First-principles data

BeCO3 (R-3c)
functional: HSE06
electronic contribution to the dielectric constant: 3.16
frequency of the lowest-lying optic mode at the zone centre: -252 1/cm
highest Γ-point phonon frequency including LO–TO splitting: 1679 1/cm

orthorhombic ordered Mg₀.₄Zn₀.₆Pd (Cmmm, no. 65)
functional: r2SCAN
intrinsic (phonon-limited) resistivity along the easy transport direction at 300 K: 3.16 μΩ-cm
ratio of the resistivity along the least conductive direction to that along the most conductive: 2.03
phonon-limited resistivity at 77 K from the Ziman formula (r2SCAN): 0.85 μΩ-cm
phonon-limited (1/ρ)(dρ/dT) at T = 300 K from r2SCAN: 0.355 % per K
τ_Drude (300 K, r2SCAN): 24.8 fs
unscreened plasma frequency ωp from the r²SCAN functional: 6.45 eV

Ca2CuPBr2 (P63/mmc)
functional: r²SCAN+rVV10
formation energy from the elements: -1.6 eV atom⁻¹

CuNbOCl4 (P4/n)
functional: r²SCAN+rVV10
formation energy from the elements: -1.6 eV atom⁻¹

orthorhombic CuNSr (Cmcm, no. 63)
functional: r²SCAN+rVV10
atomic volume: 19 Å³/atom
measured: CuNSr (Pnma): volume 17.92 Å³/atom (diffraction)

orthorhombic CN₂OZr₄ (Pmmm, no. 47)
functional: PBE
formation energy from the elements: -1.7 eV atom⁻¹

CuMo3Te3I (P-1)
functional: r²SCAN+D4
atomic volume: 24 Å³/atom

orthorhombic BLiO₄Zn₂ (Pmn2₁, no. 31)
functional: r2SCAN
ρ: 4.65 g/cm³
crystal binding energy relative to isolated atoms: 4.85 eV atom⁻¹

tetragonal In₃Li (I4/mmm, no. 139)
functional: r2SCAN
solar absorptivity of a planar surface: 18 %
negative of the ratio of the real to the imaginary part of the permittivity at 300 nm: 2.87
R at 300 nm: 82 %
visible light transmission (VLT) at 10 nm film thickness: 14 %
polarization contrast in reflectance at 300 nm: 4 points

TlPb3Te3I (Pm-3m)
functional: HSE06
calculated band gap Eg: 0.0 eV

tetragonal strontium thiogallate (I4̄, no. 82)
functional: HSE06
calculated smallest direct gap: 4.02 eV

orthorhombic Nb₂Sb₃Sn (Fmm2, no. 42)
functional: PBE
ρ: 8.29 g/cm³
formation energy with respect to competing phases: 32 meV/atom
crystal binding energy relative to isolated atoms: 4.41 eV atom⁻¹
DOS at EF: 0.64 per eV per atom